With PET-OMAD-S (machine-learned potential), we obtain for Ti3GaB (space group Cmcm) a volume of 14.5 Å³ per atom. With r2SCAN, we obtain for chalcopyrite GaInP2 (space group I-42d) a volume of 22.8 Å³ per atom. Calculations on WRhO4 (space group Cmmm) with HSE06 yield a volume of 10.8 Å³ per atom. Calculations on Heusler AlNbRu2 ([001] axis strained uniaxially by -0.8%) with HSE06 yield a volume of 14.3 Å³ per atom. Experiment gives unstrained AlNbRu2 (Fm-3m) a volume of 14.43 Å³/atom (diffraction). Calculations on SiSH2 (space group Cm) with rVV10 yield a volume of 17.8 Å³ per atom. With PET-MAD-S 1.6 (machine-learned potential), we obtain for SrMg6Y (space group P4/mmm) a volume of 27.6 Å³ per atom. With mBEEF, we obtain for SrBi2S6 (space group P-31m) (+1% uniaxial strain along [1-100]) a volume of 28.7 Å³ per atom. With r2SCAN, we obtain for Cl6KMgRh (space group P312) a volume of 26.6 Å³ per atom.